Calculated properties

CaZnAs(010) (space group C2/m, monoclinic) (8.4 Å film) was studied in HSE, where its calculated electronic band gap equals 0.96 eV.
Within GGA-PBEsol, the (11-20) surface of CsNaHgF6 (space group P312) (8.9 Å film) is found to have a CBM depth below vacuum of 7.48 eV.
Within GGA-PBEsol, DyNbO4(010) (space group C2/c, monoclinic) (5.5 Å film) is found to have a magnetic moment per atom of 0.83 Bohr magnetons per atom.
Within GGA-PBEsol, GaAl4P2As3 (space group Imm2, orthorhombic) is found to have a mean atomic volume of 21.8 A^3/atom.
A Co-for-Ni substitution in Ba3NiO4 (space group R-3c, rhombohedral) (1 in 4) was studied in r²SCAN+rVV10 (remark: doubtful: the run may have ended in a false, metastable or unconverged electronic or spin state), where its substitutional energy equals -0.09 eV.
RbAgO2 (space group Cmcm, orthorhombic) was studied in DD-r²SCANH, where its calculated electronic band gap equals 3.71 eV.
The (11-20) surface of MgLuAlO4 (space group R3m) (5.0 Å film) was studied in GGA-PBEsol, where its calculated electronic band gap equals 3.03 eV.
HgZnS2(11-20) (space group R3m, rhombohedral) (7.9 Å film) was studied in DFT-LDA, where its IP equals 6.07 eV.
Within r²SCAN+rVV10, CrFeRh4Ga2 (space group P4/mmm, tetragonal) is found to have a density of states N(E) averaged over approximately E_F ± 0.4 eV of 0.450 states/eV per atom, a spin polarisation in the vicinity of the Fermi level of 46.95 % and a largest local magnetic moment (spin contribution) of 3.448 μB.
Within HLE17, Rb2SiH5F(100) (space group I4mm, tetragonal) (5.7 Å film) is found to have a calculated minimum direct energy gap of 4.193 eV.
Sc2Rh5ZnB2 (space group P4/mbm, tetragonal) was studied in r²SCAN+SOC, where its density of states N(E) averaged over approximately E_F ± 0.4 eV equals 0.347 states/eV per atom.
An Au-for-Ag substitution (site 3 of 3) in Ag3Cu3P2S8 (space group P1, triclinic) (1 in 6) was studied in r²SCAN, where its calculated widest DOS gap near the Fermi level E_F equals 1.369 eV and its calculated energy gap between occupied and unoccupied states equals 1.369 eV. Experiment gives undoped Ag1.5Cu1.5PS4 (alloy, Pmn21) a band gap of 2.37 eV (diffuse reflectance).
Pd5AuInSb (space group Amm2, orthorhombic) was studied in r²SCAN, where its heat of formation equals -0.39 eV per atom.
YAgS2 (space group P3m1) was studied in r²SCAN, where its Voigt–Reuss–Hill shear modulus equals 16.55 GPa, its Hill Young's modulus E_H equals 45.80 GPa, its elastic constant C11 equals 110.6 GPa, its elastic constant C12 equals 46.08 GPa, its elastic constant C13 equals 45.96 GPa and its elastic constant C33 equals 95.85 GPa.
A Hf-for-Sc substitution in ScAgGa (space group P6_3/mmc, hexagonal) (1 in 12) was studied in SevenNet-l3i5 (machine-learned potential), where its substitutional energy equals 0.56 eV.
Within HSE, the (10-10) surface of PdPtSb2 (space group P-3m1) (14.3 Å film) is found to have a density of states N(E) averaged over approximately E_F ± 0.2 eV of 0.312 states/eV per atom.